Calculated properties

NaBrF2 [R-3m], -3.6% biaxial strain in the (0001) plane / PBEsol / cell volume per atom 17.3 A^3/atom
ordered AlP$_{0.25}$Sb$_{0.75}$ [No. 160] / r²SCAN / cell volume per atom 27.1 A^3/atom
TaPt6Sn [P4/mmm] / r²SCAN / cell volume per atom 16.0 A^3/atom
A-Gd$_2$O$_3$, (10$\bar{1}$0) plane strained biaxially by +1% / r²SCAN / cell volume per atom 14.3 A^3/atom [lab value: unstrained Gd2O3 (Ia-3): volume 15.80 Å³/atom (293 K, diffraction)]
ordered Hg$_{0.75}$Zn$_{0.25}$S$_{0.5}$Te$_{0.5}$ [No. 156], (0001) plane strained biaxially by -1.2% / vdW-DF2 / cell volume per atom 32.3 A^3/atom
NbSi$_4$Ti$_2$Zr [No. 47] / PBEsol / cell volume per atom 15.3 A^3/atom
Ba$_6$Ni$_5$O$_{15}$ [No. 155] / PBEsol / cell volume per atom 13.6 A^3/atom
AsBIn$_2$P$_2$ [No. 8] / HSE06 / cell volume per atom 20.9 A^3/atom
In$_3$Te$_4$ [No. 166] / rVV10 / cell volume per atom 32.4 A^3/atom
BiPSb$_2$Sc$_4$ [No. 164] / HSE06 / cell volume per atom 24.0 A^3/atom
Pb2Sn3HgTe6 [C2/m], -2.4% uniaxial strain along [010] / PBEsol / cell volume per atom 31.0 A^3/atom
Ni2Te [Cmcm] / rVV10 / cell volume per atom 18.2 A^3/atom
AuIr$_2$Lu$_2$Mg$_3$Y [No. 38] / PBEsol / cell volume per atom 20.0 A^3/atom
Ge$_3$Se$_5$Sn$_3$Te [No. 156] / PBEsol / cell volume per atom 24.6 A^3/atom
Sc3CoGa [P63/mmc] / r²SCAN / cell volume per atom 19.6 A^3/atom
ordered Hf$_{0.5}$Zr$_{0.5}$N [No. 12], (001) plane strained biaxially by +0.5% / PET-OMAD-S (machine-learned potential) / cell volume per atom 11.6 A^3/atom
C$_4$H$_8$N$_{12}$O$_6$ [No. 14] / MACE-MPA-0+D3(BJ) (machine-learned potential) (remark: doubtful: it relaxed to a cell whose proportions differ from the given one's by over 8%) / cell volume per atom 10.6 A^3/atom [lab value: volume 10.07 Å³/atom (293 K, diffraction)]
1T-GeS$_2$ [No. 164] / r2SCAN+D3(BJ) / cell volume per atom 19.6 A^3/atom [lab value: GeS2 (I-42d): volume 22.88 Å³/atom (diffraction)]
F$_6$NiSn$_2$ [No. 147], collinear AFM, moments changing sign from one (10$\bar{1}$0) plane to the next / rVV10 / cell volume per atom 13.7 A^3/atom
Al$_2$B$_6$Fe$_6$Ga [No. 12] / PBEsol / cell volume per atom 8.9 A^3/atom
Ag$_2$Se$_3$Si [No. 14] / MACE-MPA-0 (machine-learned potential) / cell volume per atom 25.1 A^3/atom
HgV [No. 221] / MACE-MPA-0 (machine-learned potential) (remark: not the ground state) / cell volume per atom 18.3 A^3/atom
F$_4$Gd$_3$S$_2$ [No. 139], under uniaxial strain of +3% in the [001] direction / PET-OMat-S (machine-learned potential) / cell volume per atom 17.2 A^3/atom
Sn4C2TeSe [P-6m2], at 9 GPa / HSE06 / cell volume per atom 18.3 A^3/atom